Simulation summary

We ran rVV10 on AsCl₂Br (space group P1, triclinic) (4 GPa) (remark: without LO-TO splitting) and found that its highest Γ-point phonon frequency is 316 cm⁻¹. We ran SevenNet-l3i5 (machine-learned potential) on PtS (space group P4₂/m, tetragonal) (ε_biax = -0.75% in the (001) plane) (remark: without LO-TO splitting) and found that its highest Γ-point phonon frequency is 409 cm⁻¹. When Na₂MoO₂S₂ (space group C2/c, monoclinic) is calculated with HSE06 (remark: without LO-TO splitting), the highest Γ-point phonon frequency is 930 cm⁻¹. When PtBiTe (space group Pmn2₁, orthorhombic) is calculated with r²SCAN (remark: without LO-TO splitting), the highest Γ-point phonon frequency is 159 cm⁻¹. We ran r²SCAN on PbHfO3 (space group R3m) (remark: without LO-TO splitting) and found that its highest Γ-point phonon frequency is 572 cm⁻¹. When SnGeSSe (space group R3m, rhombohedral) is calculated with MACE-MPA-0 (machine-learned potential) (remark: without LO-TO splitting), the highest Γ-point phonon frequency is 217 cm⁻¹. We ran LDA on LiCdTeI (space group R3m) (remark: without LO-TO splitting) and found that its highest Γ-point phonon frequency is 343 cm⁻¹. We ran r2SCAN+rVV10 on Pb₅SnS₅Te (space group P3m1, trigonal) (ε_biax = -2% in the (112̄0) plane) (remark: without LO-TO splitting) and found that its highest Γ-point phonon frequency is 247 cm⁻¹. We ran r2SCAN+D3(BJ) on ZrS2 (space group R-3m) (remark: without LO-TO splitting) and found that its highest Γ-point phonon frequency is 354 cm⁻¹. In experiments on ZrS2 (1T trigonal (phase I), P-3m1), the highest zone-centre phonon is 332.7 cm⁻¹ (powder, Raman scattering). When Cs₃PS₃ (space group R3m, rhombohedral) is calculated with SevenNet-l3i5 (machine-learned potential) (remark: without LO-TO splitting), the highest Γ-point phonon frequency is 380 cm⁻¹. When SnTe₂ (space group P2₁/c, monoclinic) is calculated with rVV10 (remark: without LO-TO splitting), the highest Γ-point phonon frequency is 173 cm⁻¹. When Pb₃PtS₇Te (space group R3m, rhombohedral) (at the lattice parameters of Sn₃PtS₇Te) is calculated with MACE-MPA-0 (machine-learned potential) (remark: without LO-TO splitting), the highest Γ-point phonon frequency is 306 cm⁻¹. When CoPS4 (space group C2/m) is calculated with r2SCAN+rVV10 (remark: without LO-TO splitting), the highest Γ-point phonon frequency is 493 cm⁻¹. We ran PBEsol on Na₄ZnAs₂ (space group R3̄m, rhombohedral) (ε_biax = -0.8% in the (0001) plane) (remark: without LO-TO splitting) and found that its highest Γ-point phonon frequency is 332 cm⁻¹. When InAl₃P₂As₂ (space group R3m, rhombohedral) (2 GPa) is calculated with r²SCAN (remark: without LO-TO splitting), the highest Γ-point phonon frequency is 466 cm⁻¹. When Sr₂ScBiO₆ (space group I4/m, tetragonal) is calculated with r²SCAN (remark: without LO-TO splitting), the highest Γ-point phonon frequency is 723 cm⁻¹.